Calculated properties

lutetium zirconium nitride (Lu₆Zr₁₃N₂₀) [R-3m] | r²SCAN | surface energy for the energetically favored orientation and termination 0.46 J/m² | work function of the most stable termination of the lowest-energy surface 7.17 eV
lanthanum manganese aluminum sulfide (La₃MnAlS₇) [P6₃] | r²SCAN | mass per unit volume 4.35 g/cc | energy above the lowest-energy combination of other phases -21 meV/atom | energy of cohesion 5.34 eV per atom
thallium titanium oxide (Tl₂Ti₅O₁₁) [P2₁/m] | r²SCAN+U+rVV10 | K_0 41 GPa
silver sulfide (Ag₂S) [Cmcm] | r²SCANh | magnetic moment per atom 0.00 Bohr magnetons per atom
Bi₂SeS₂ [Pnma] | r²SCAN+rVV10 | K_0 30 GPa
Hf-Cu-Ag compound Hf₃Cu₂Ag [Fd-3m] | r²SCAN | G 25 GPa | tensile modulus 70 GPa
SiSe₂ [P2₁/c] | HSE06+D3 | calculated direct band gap 3.18 eV | calculated SOC-corrected band gap 3.11 eV | mass per unit volume 4.04 g/cc | energy above the lowest-energy combination of other phases 6 meV/atom; vs lab value: SiSe2 (phase not stated): band gap 2.4 eV, density 3.665 g/cm³
corundum-type In₂O₃ [R-3c] | r²SCAN | cell volume per atom 12.8 Å³/atom; vs lab value: volume 12.61 Å³/atom (diffraction)
Zr-Ni-Al compound Zr₃Ni₆Al₂ [R-3m], (01-18) facet, ISPIN = 1 | r²SCAN | E_vac − E_F 3.88 eV
Cr₃C₆Te₄ [P-3m1] | r²SCAN (remark: the magnetic order is undecided) | largest atomic magnetic moment 3.76 μB | saturation magnetization 0.46 T | absolute value of the spin polarization at E_F 89 % | energy by which FM order is favored over the best competing order 0.0 meV per magnetic atom
strontium aluminum telluride (SrAl₂Te₄) [I422] | DD-r²SCANH with spin-orbit coupling | calculated energy gap 2.43 eV
rubidium scandium titanium sulfide (RbSc₁₃Ti₆S₃₂) [P2/m] | r²SCAN+rVV10 | cell volume per atom 22.3 Å³/atom